First-principles data

Formula	Space group	System	measured	Theory	Remark	Result
rhombohedral Pd-Cu-Sn compound Pd$_{3}$Cu$_{3}$Sn$_{2}$	R$\bar{3}$m	-	-	PW91	-	density of states within about 0.2 eV of the Fermi level 0.337 states/eV per atom
hexagonal La-Ni-Li compound LaNiLi	P$\bar{6}$2m	uniaxially strained by -1.2% along [0001]	-	r2SCAN	-	density of states within about 0.2 eV of the Fermi level 0.587 states/eV per atom
orthorhombic Mg-Au compound MgAu$_{3}$	Cmmm	-	-	LAK	doubtful	density of states within about 0.2 eV of the Fermi level 0.320 states/eV per atom; mean Fermi velocity 10.38 10⁵ m/s
trigonal Nb-Ta compound NbTa$_{2}$	P$\bar{3}$m1	-	-	PBE	-	density of states within about 0.2 eV of the Fermi level 1.347 states/eV per atom
B2 CoFe	-	uniaxially strained by +2% along [111]	unstrained CoFe (Pm-3m): ordered moment 2.8 μB (for Fe, ordered alloy, approximate, neutron diffraction and magnetization)	WC	-	density of states within about 0.2 eV of the Fermi level 0.754 states/eV per atom; mean Fermi velocity 3.741 10⁵ m/s; spin polarisation near the Fermi level -58.56 %; largest spin moment on one atom 2.737 μB
α-B$_{2}$Mo	P6/mmm	-	B2Mo (phase not stated): Young's modulus 569 GPa	BLYP	-	density of states within about 0.2 eV of the Fermi level 0.554 states/eV per atom; mean Fermi velocity 5.845 10⁵ m/s; shear modulus (Hill average) 148.8 GPa; Young's modulus (Hill average) 377.4 GPa; elastic constant C11 562.6 GPa; elastic constant C12 118.9 GPa
GaN	P-6m2	-	-	PBEsol	-	density of states within about 0.2 eV of the Fermi level 0.265 states/eV per atom; mean Fermi velocity 5.022 10⁵ m/s; energy relative to the wurtzite structure 926.6 meV/atom
rhombohedral Zn	R$\bar{3}$m	-	-	PBE+D3	-	density of states within about 0.2 eV of the Fermi level 0.257 states/eV per atom; mean Fermi velocity 14.53 10⁵ m/s
orthorhombic manganese nickel tin germanide (Mn$_{5}$NiSnGe)	Amm2	uniaxially strained by -1.5% along [001]	-	PBEsol	-	density of states within about 0.2 eV of the Fermi level 0.850 states/eV per atom; spin polarisation near the Fermi level 10.86 %; largest spin moment on one atom 1.930 μB
Mo	-	pressurized to 9 GPa	Mo (Im-3m) at ambient pressure: melting point 2620 °C (approximate)	PBEsol	-	density of states within about 0.2 eV of the Fermi level 0.613 states/eV per atom; mean Fermi velocity 8.282 10⁵ m/s; melting point 3080 K
Ti2W2NiCu3	I4mm	-	-	PBE	-	density of states within about 0.2 eV of the Fermi level 1.050 states/eV per atom
monoclinic Ta-W-Mo compound TaW$_{2}$Mo	P2/m	+0.75% equibiaxial strain in (001)	-	PBE	-	density of states within about 0.2 eV of the Fermi level 0.385 states/eV per atom; mean Fermi velocity 7.492 10⁵ m/s
BaAg4PSb	R3m	-	-	PBE	doubtful: the average over energy may be far from the value at the Fermi level itself, and can even change the other way	density of states within about 0.2 eV of the Fermi level 0.166 states/eV per atom
orthorhombic lanthanum manganese silicide (LaMnSi$_{2}$)	Cmcm	-	ordered moment 2.07 μB (for Mn, 2 K, neutron powder diffraction)	PBE	-	density of states within about 0.2 eV of the Fermi level 0.415 states/eV per atom; spin polarisation near the Fermi level -18.42 %; largest spin moment on one atom 1.871 μB
hexagonal tantalum vanadium nitride (TaVN$_{2}$)	P$\bar{6}$m2	-	-	PBEsol	-	density of states within about 0.2 eV of the Fermi level 0.093 states/eV per atom
MgCdNF	P3m1	on the lattice of MgZnNF	-	PBE	doubtful	density of states within about 0.2 eV of the Fermi level 0.108 states/eV per atom
kotulskite (PdTe)	P6$_{3}$/mmc	-	-	vdW-DF-cx	-	density of states within about 0.2 eV of the Fermi level 0.496 states/eV per atom; mean Fermi velocity 5.908 10⁵ m/s
trigonal calcium cadmium zinc antimonide (CaCdZnSb$_{2}$)	P3m1	-1% equibiaxial strain in (0001)	-	PBE	-	density of states within about 0.2 eV of the Fermi level 0.023 states/eV per atom; energy relative to the unstrained cell 1.464 meV/atom; mean in-plane stress, positive in tension -0.871 GPa
trigonal CN$_{3}$V$_{4}$	P3m1	pressurized to 4.5 GPa	-	PBE	-	density of states within about 0.2 eV of the Fermi level 0.716 states/eV per atom
monoclinic CSi$_{7}$	Pm	uniaxially strained by -3% along [100]	-	r2SCAN	-	density of states within about 0.2 eV of the Fermi level 0.057 states/eV per atom; energy relative to the unstrained cell 13.48 meV/atom; uniaxial stress, positive in tension -8.382 GPa
fluorite-type Al$_{2}$Pt	-	-	-	PBEsol	-	density of states within about 0.2 eV of the Fermi level 0.391 states/eV per atom; mean Fermi velocity 9.979 10⁵ m/s
rhombohedral titanium molybdenum carbide (TiMoC$_{2}$)	R$\bar{3}$m	in the unit cell of VMoC$_{2}$	-	RPBE	-	density of states within about 0.2 eV of the Fermi level 0.309 states/eV per atom; mean Fermi velocity 5.635 10⁵ m/s
trigonal Cd$_{3}$SeTe$_{2}$	P$\bar{3}$m1	-	-	PBE	-	density of states within about 0.2 eV of the Fermi level 0.352 states/eV per atom
tetragonal Ti-Co-Ga compound TiCoGa$_{5}$	P4/mmm	uniaxially strained by +2% along [001]	-	PBEsol	-	density of states within about 0.2 eV of the Fermi level 0.410 states/eV per atom